DFT results

LDA gives HgZnS2 (space group P3m1) (-3.6% biaxial strain in the (0001) plane, other dimensions held) an energy relative to the unstrained cell of 28.65 meV/atom and a mean in-plane stress, positive in tension of -6.340 GPa.

PBE+D3(BJ) gives Bi2Sb2Se3Te3 (space group Cm) a lattice constant a of 19.64 Å, a lattice constant b of 4.206 Å, a lattice constant c of 7.283 Å, a density of 7.126 g/cm³, a mean distance to the nearest neighbour of 2.922 Å and a β of the conventional cell of 97.15 °.

GGA-PBEsol gives ordered MgS0.8Te0.2 (space group R-3m) a lattice constant a of 3.767 Å, a lattice constant c of 46.23 Å, a density of 3.309 g/cm³ and a mean distance to the nearest neighbour of 2.645 Å.

PET-OMat-S (machine-learned potential) predicts that Y2GeSnO7 (space group Cm) (under biaxial strain of -0.75% in the (010) plane) has a volume of 15.2 Å³ per atom.

PET-MAD-S 1.6+D3(BJ) (machine-learned potential) predicts that CaMgF2I2 (space group R-3m) has an elastic constant C11 of 24.81 GPa, an elastic constant C12 of 6.20 GPa, an elastic constant C13 of 11.51 GPa, an elastic constant C33 of 36.69 GPa and an elastic constant C44 of -29.45 GPa.

GGA-PBE gives CaInAs (space group P63/mmc) a volume of 26.2 Å³ per atom.

GGA-PBE gives Hf3Ti4N7 (space group R-3m) (at p = 16 GPa) a change in volume of -5.215 %.

r²SCAN gives LuB6 (space group Pm-3m) a density of states within about 0.2 eV of the Fermi level of 0.113 states/eV per atom.

BLYP gives InAlO3 (space group Cc) a formation energy of -2.38 eV per atom.

GGA-PBE predicts that Y2Sc2InN5 (space group I4/mmm) (under biaxial strain of +1% in the (001) plane) has a lattice constant a of 3.380 Å, a lattice constant c of 23.49 Å, a density of 5.601 g/cm³, a mean distance to the nearest neighbour of 2.277 Å, a shortest distance from In to its first shell of neighbours of 2.390 Å and a longest distance from In to its first shell of neighbours of 2.493 Å.

GFN1-xTB (tight binding) predicts that anatase TiO2 (+1.2% [001] uniaxial strain) (remark: without LO-TO splitting) has a highest zone-center phonon of 540 cm⁻¹. In experiments on unstrained TiO2 (anatase, I41/amd), the highest zone-centre phonon is 639 cm⁻¹ (powder, Raman).

GGA-PBE gives SnGe4C (space group P21) (remark: doubtful: it includes the strain energy of another functional's geometry) a formation energy of 0.32 eV per atom.

GGA-PBEsol predicts that CdZnTiSe4 (space group I-4) (-3% biaxial strain in the (001) plane) has a strain normal to the (001) plane of 3.934 %.

r²SCAN gives HfCoSi2 (space group Pmmm) a volume of 13.7 Å³ per atom.

PET-OMAD-S (machine-learned potential) predicts that Na6CdBr8 (space group Fm-3m) has a lowest optical phonon at the zone centre (negative if imaginary) of 49.04 cm⁻¹.

r²SCAN gives Na2TaNbO6 (space group R3) (remark: doubtful) a hole mass (harmonic mean over directions) of 2.592 m_e.